First-principles data

[DFT-PBEsol] Au3 Ca6 Cu1 Pd2 in Cmmm: volume = 21.9 Å^3/atom
[GW (G₀W₀@r2SCAN)] delafossite CuGaO2 in R-3m, Ru substituting for Ga, 14.3% Ru: calculated max. energy gap near EF = 1.495 eV, calculated E_LUMO − E_HOMO = 1.495 eV; vs expt.: undoped CuGaO2 (R-3m): band gap 2.55 eV (powder, optical absorption)
[DFT-HSE06] Cd3 S5 Se3 Zn5 in Pm, Hg replacing Zn (site 3 of 5), 1-in-10 replacement: calculated max. energy gap near EF = 1.942 eV, calculated E_LUMO − E_HOMO = 1.942 eV
[DFT-PBEsol] Ca3 N6 W2 in I4/mmm: ΔHf = -1.03 eV per atom
[DFT-PBEsol] In1 Pt3 Rh1 in Cmcm: ΔHf = -0.23 eV per atom
[SevenNet-l3i5 (machine-learned potential)] wolframite-type GaTaO4 in P2/c: ΔHf = -2.41 eV per atom
[mBEEF] Al5 Rh1 Ti1 in P4/mmm, neutral Ti-site vacancy, 28-atom simulation cell, with respect to the elemental phases (remark: doubtful: it includes the strain energy of another functional's geometry): formation energy = 1.41 eV
[PET-OMat-S (machine-learned potential)] TaCrAlC in P-6m2: GH = 106.2 GPa, Young's modulus (Voigt–Reuss–Hill average) = 260.4 GPa, elastic constant C11 = 292.9 GPa, elastic constant C12 = 89.08 GPa, elastic constant C13 = 98.75 GPa, elastic constant C33 = 267.0 GPa
[vdW-DF-cx] Ir1 Mn3 Ti4 in Pmmm: net spin moment = 0.12 μB per atom
[vdW-DF2] C2 S1 Sb1 Zr4(11-20) in P-6m2, film thickness 8.5 Å: electronic density of states near the Fermi level (within about 0.2 eV) = 0.548 states/eV per atom
[MACE-MPA-0 (machine-learned potential)] Ba1 In2 Ir1(001) in Cmcm, film thickness 4.0 Å: surface energy per unit area = 0.68 J m-2
[DFT-r2SCAN] Al6 Ti1 in C2/m, neutral Ti-site vacancy, 56-atom simulation cell: electronic density of states near the Fermi level (within about 0.4 eV) = 0.560 states/eV per atom
[DFT-HSE06] H3 K1 O2 in P2_1/c, neutral H-site vacancy (site 1 of 3), 24-atom simulation cell: average outward movement of the atoms coordinating the defect site = -0.166 Å, largest displacement of a host atom = 0.337 Å
[r2SCAN+D3(BJ)] Au1 Ba6 Pt2 in P-31m, neutral Au-on-Pt antisite defect, 27-atom simulation cell: electronic density of states near the Fermi level (within about 0.4 eV) = 0.711 states/eV per atom
[SCAN+rVV10] Hf4 S1 Se9 Zr1 in P3m1, neutral Hf-site vacancy (site 1 of 4), 45-atom simulation cell, with respect to the elemental phases (remark: doubtful: it includes the strain energy of another functional's geometry): formation energy = 7.69 eV
[DFT-PBEsol] Ag2 Al1 Mn2 S6 in C2/m: ΔHf = -0.56 eV per atom